Within PBE+rVV10L, hexagonal vanadium tantalum selenide (VTaSe₄) in P-6m2 ((0001) in-plane biaxial strain of -0.8%) is found to have a DOS near EF (about ±0.2 eV) of 0.638 states/eV per atom, a spin polarisation near the Fermi level of -21.68 % and a highest spin moment of any atom of 0.833 μB. B2 MnNi in Pm-3m (in the unit cell of NiAl) was studied in DFT-PBEsol, where its DOS near EF (about ±0.2 eV) equals 0.783 states/eV per atom, its spin polarisation near the Fermi level equals -64.61 % and its highest spin moment of any atom equals 3.407 μB. Within LDA+SOC, B2 TaRu is found to have a DOS near EF (about ±0.2 eV) of 1.581 states/eV per atom and a ⟨vF⟩ of 3.290 10⁵ m/s. L10 ZnPd was studied in MS2, where its DOS near EF (about ±0.2 eV) equals 0.216 states/eV per atom and its ⟨vF⟩ equals 10.67 10⁵ m/s. monoclinic hafnium vanadium oxide (HfV₂O₆) in C2 was studied in DFT-PBEsol, where its DOS near EF (about ±0.2 eV) equals 0.249 states/eV per atom, its spin polarisation near the Fermi level equals 86.55 % and its highest spin moment of any atom equals 0.925 μB. Within DFT-PBE, gallium-II in I-43d (-3% axial strain in the [110] direction) is found to have a DOS near EF (about ±0.2 eV) of 0.411 states/eV per atom and a uniaxial stress (+ tensile, − compressive) of -0.851 GPa. Within DFT-PBE, B2 ZnY is found to have a DOS near EF (about ±0.2 eV) of 1.133 states/eV per atom, a ⟨vF⟩ of 3.030 10⁵ m/s, a Voigt–Reuss–Hill shear modulus of 32.19 GPa, an isotropic Young's modulus in the Voigt–Reuss–Hill (VRH) scheme of 81.79 GPa, a c11 of 88.46 GPa and a c12 of 44.90 GPa. Measurements on it find a C11 of 94 GPa and a C12 of 46.5 GPa (single crystal, single-crystal measurement). Within DFT (r2SCAN), HfCoSi2 in Pmmm is found to have a DOS near EF (about ±0.2 eV) of 0.533 states/eV per atom and a ⟨vF⟩ of 4.384 10⁵ m/s. rock salt lanthanum monosulfide in Fm-3m was studied in rev-vdW-DF2, where its DOS near EF (about ±0.2 eV) equals 0.595 states/eV per atom, its ⟨vF⟩ equals 6.692 10⁵ m/s, its free-carrier plasma energy averaged over all directions equals 5.645 eV and its ρ0λ averaged over transport directions equals 11.28 10⁻¹⁶ Ω m². fluorite-type CoSi2 in Fm-3m was studied in SCAN, where its DOS near EF (about ±0.2 eV) equals 0.322 states/eV per atom and its ⟨vF⟩ equals 7.882 10⁵ m/s. Within LAK, rhombohedral vanadium titanium carbide (VTiC₂) in R-3m is found to have a DOS near EF (about ±0.2 eV) of 0.419 states/eV per atom and a ⟨vF⟩ of 4.221 10⁵ m/s. Within DFT-PBE, trigonal GeTaCSn in P3m1 is found to have a DOS near EF (about ±0.2 eV) of 0.492 states/eV per atom and a ⟨vF⟩ of 4.488 10⁵ m/s. orthorhombic titanium molybdenum vanadium nitride (TiMoVN₃) in Imm2 (pressurized to 6 GPa) was studied in DFT (r2SCAN), where its DOS near EF (about ±0.2 eV) equals 0.599 states/eV per atom. Within DFT (LDA), trigonal Nb₃Ta₃CN₂ in P3m1 ((0001) in-plane biaxial strain of -0.75%) is found to have a DOS near EF (about ±0.2 eV) of 0.377 states/eV per atom. Within DFT (LDA), tetragonal titanium vanadium oxide (TiVO₄) in I-4m2 (sheared by +4.5% between the [110] and [001] axes) is found to have a DOS near EF (about ±0.2 eV) of 0.573 states/eV per atom, a spin polarisation near the Fermi level of 86.29 %, a highest spin moment of any atom of 0.829 μB, a strain energy Es of 3.399 meV per atom and a shear component of the stress tensor of 2.241 GPa. fluorite-type Sn₂Pt in Fm-3m was studied in DFT-PBE, where its DOS near EF (about ±0.2 eV) equals 0.333 states/eV per atom and its ⟨vF⟩ equals 9.088 10⁵ m/s. Within DFT (r2SCAN), AgIn in R-3m is found to have a DOS near EF (about ±0.2 eV) of 0.362 states/eV per atom. orthorhombic TiMoCSn in Pmm2 was studied in DFT (LDA), where its DOS near EF (about ±0.2 eV) equals 1.066 states/eV per atom. Within PW91, NbAl2 in Fm-3m (remark: doubtful) is found to have a DOS near EF (about ±0.2 eV) of 1.108 states/eV per atom and a ⟨vF⟩ of 3.736 10⁵ m/s. Within RPBE, tetragonal intermetallic CoRuSn₄ in P4/mmm is found to have a DOS near EF (about ±0.2 eV) of 0.820 states/eV per atom, a Voigt–Reuss–Hill shear modulus of 36.46 GPa, an isotropic Young's modulus in the Voigt–Reuss–Hill (VRH) scheme of 97.51 GPa, a c11 of 147.5 GPa, a c12 of 78.55 GPa and a c13 of 72.07 GPa. Ir2Au2Ga3Si3 in Pm was studied in DFT-PBE, where its DOS near EF (about ±0.2 eV) equals 0.235 states/eV per atom. Within optB88-vdW, HfZrSe3Te in P3m1 (-1.5% biaxial strain in the (0001) plane) is found to have a DOS near EF (about ±0.2 eV) of 0.191 states/eV per atom. Within DFT-PBEsol, rhombohedral hafnium tantalum carbide (HfTaC₂) in R-3m is found to have a DOS near EF (about ±0.2 eV) of 0.276 states/eV per atom and a ⟨vF⟩ of 7.485 10⁵ m/s. rhombohedral zirconium aluminum carbide (Zr₅Al₂C₃) in R-3m ((0001) in-plane biaxial strain of -1.5%) was studied in vdW-DF-cx, where its DOS near EF (about ±0.2 eV) equals 0.310 states/eV per atom.